First-principles data

We ran optB88-vdW on ε-Ag3Sn and found that its density of states within about 0.2 eV of the Fermi energy is 0.272 states/eV per atom.
Experiment gives undoped GeO2 (hexagonal, quartz type, P3121) a band gap of 6.6 eV. We ran LDA on a neutral H interstitial in alpha-quartz GeO2 [P3221] (27-atom cell) and found that its calculated largest energy gap near the Fermi level is 3.031 eV and its calculated HOMO-LUMO energy gap ΔE_HL is 0.000 eV.
When the (11-20) surface of Ba2OS [P3m1] (9.2 Å film) is calculated with PBE, the nearest-neighbor distance averaged over all atoms is 2.613 angstrom, the film thickness (nucleus to nucleus) is 7.593 angstrom and the shortest interatomic distance d_min is 2.422 angstrom.
When a neutral missing Ga atom (VGa) (site 2 of 2) in defect chalcopyrite zinc gallium telluride (pure-element reservoirs, 35-atom supercell) is calculated with PET-OMat-S (machine-learned potential), the energy of formation is 2.06 eV.
We ran PBE on a neutral missing Ti atom (VTi) (site 2 of 2) in rhombohedral ordered Ba0.5Sr0.5TiO3 [No. 160] (pure-element reservoirs, 30-atom supercell) and found that its energy of formation is 13.93 eV.
When a (100)-oriented slab of magnesium zinc oxide Mg5ZnO6 (thickness t ≈ 13 Å) is calculated with HSE06@PBE, the CBM depth below vacuum is 1.56 eV.
We ran r2SCAN on a (100)-oriented slab of ordered Hf0.5Ti0.5Ge0.5Si1.5 (≈9-Å-thick layer with the outermost Ge substituted by Sn, indices in the ordered crystal's lattice basis) and found that its work function φ is 4.10 eV.
We ran r2SCAN on MoGaAs [I4mm] and found that its density of states within about 0.2 eV of the Fermi energy is 0.167 states/eV per atom and its average Fermi velocity is 3.721 10⁵ m/s.
When an Al atom occupying a Cu lattice site (AlCu) in tetragonal tin copper oxide SnCuO2 [No. 99] (substitution level 1/8) is calculated with r2SCAN (remark: doubtful: it includes the strain energy of another functional's geometry), the ΔE_sub is -4.70 eV.
When an ultrathin sheet of monoclinic ordered WTe1.5S0.5 [No. 8] (1L) is calculated with LDA, the ionization energy is 5.06 eV.
When a neutral missing Th atom (VTh) in thorite (thorium(IV) silicate) (pure-element reservoirs, 36-atom supercell) is calculated with rev-vdW-DF2 (remark: doubtful: it includes the strain energy of another functional's geometry), the energy of formation is 20.08 eV.
When orthorhombic ordered Sn0.5Si0.5O2 [No. 20] is calculated with PBEsol, the mean high-frequency relative permittivity is 2.819 and the directionally averaged long-wavelength refractive index is 1.679.
We ran PET-OMAD-S (machine-learned potential) on the trigonal intermetallic HfNb2 (11-20) surface [No. 164] (4.7 Å thick film) and found that its surface energy per unit area is 1.87 J/m².
When neutral Cu in an interstitial position (Cu_{i}) in zincblende indium monophosphide (32-site supercell, μ_P at the P-rich limit) is calculated with PBE, the energy of formation is 1.65 eV.
As measured, Al2Cu (I4/mcm) has a = 6.066, c = 4.874 Å (θ (tetragonal)) and a density of 4.35 g/cm³. When C16 Al2Cu is calculated with r2SCAN, the unit-cell edge length a is 5.987 angstrom, the c-axis lattice parameter is 4.813 angstrom, the density ρ is 4.524 g/cm3, the nearest-neighbor distance averaged over all atoms is 2.504 angstrom and the shortest interatomic distance d_min is 2.406 angstrom.
We ran PBEsol on an As atom occupying a Si lattice site (AsSi) in tetragonal ordered Si0.25Ge0.75 [No. 115] (substitution level 1/8) (remark: doubtful) and found that its ΔE_sub is 0.57 eV.
We ran PBE+D3(BJ) on a Br atom occupying a S lattice site (BrS) (site 2 of 6) in monoclinic TaMo3S6Se2 [No. 6] (substitution level 1/12) and found that its ΔE_sub is 0.07 eV.
When the hexagonal cobalt monoaluminide (11-20) surface [No. 187] (8.1 Å thick film) is calculated with MEAM (force field), the surface energy per unit area is 1.97 J/m².
We ran MS2 on the (11-20) surface of GeSi3 [R3m] (5.8 Å film, hydrogen-capped) and found that its ionization energy is 5.13 eV.
We ran PBEsol on the pyrite palladium diselenide (010) surface (9.4 Å thick film) and found that its nearest-neighbor distance averaged over all atoms is 2.451 angstrom, its film thickness (nucleus to nucleus) is 7.707 angstrom and its shortest interatomic distance d_min is 2.387 angstrom.
When orthorhombic ordered InSe0.5S0.5 [No. 31] is calculated with BLYP+D3, the electron band mass is 0.33 m_0.
As measured, Ga2O3 (C2/m) has a volume of 10.44 Å³/atom (273 K, diffraction). We ran SevenNet-0 (machine-learned potential) on α-gallia and found that its volume is 10.1 A^3/atom.
We ran PBE on cubic elemental cadmium [No. 225] (remark: doubtful) and found that its average Fermi velocity is 13.52 10⁵ m/s.
When an ultrathin sheet of monoclinic thorium tritelluride [No. 11] (layer count 2) is calculated with LDA, the ionization energy is 5.71 eV.
When a neutral Sb-on-S antisite (next to 1 Bi and 2 Sb) in a sheet of BiSbS3 (20-atom cell) is calculated with r2SCAN (remark: doubtful), the work function φ is 6.02 eV.
When a C atom occupying a N lattice site (CN) (site 5 of 8) in monoclinic ordered Si0.5Ge2.5N4 [No. 6] (substitution level 1/16) is calculated with PBE0@PBE, the calculated HOMO-LUMO energy gap ΔE_HL is 2.754 eV, the M_tot per cell is 1 μ_B and the maximum spin magnetic moment on a single atom is 0.247 μ_B.
When Ti substituting for Nb in NbMo2Al [Ama2] (12.5% Ti) is calculated with PBEsol, the unit-cell edge length a is 5.002 angstrom, the lattice parameter b is 7.033 angstrom, the c-axis lattice parameter is 7.054 angstrom, the ⟨d⟩ from the doped site to its 14 NNs is 2.893 angstrom and the volume change per atom is -0.419 %.
We ran SevenNet-0 (machine-learned potential) on the (100) surface of O'3-NaNiO2 [C2/m] (7.5 Å film) and found that its surface energy per unit area is 1.02 J/m².
We ran PBE on the (110) surface of Ti2TaWN2 [P4mm] (6.5 Å film) (remark: doubtful: it includes the strain energy of another functional's geometry) and found that its surface energy per unit area is 1.61 J/m².
When an ultrathin sheet of monoclinic TiVP2Te6 [No. 5] (1L) is calculated with LDA, the magnetization M is 0.29 μB per atom.
When an ultrathin sheet of 3R-molybdenum(IV) selenide (layer count 3) is calculated with HSE06@PBE (remark: doubtful), the CBM depth below vacuum is 3.60 eV.
We ran MS2 on the trigonal BAlN2 (11-20) surface [No. 156] (8.6 Å thick film) (remark: doubtful: it includes the strain energy of another functional's geometry) and found that its surface energy per unit area is 1.06 J/m².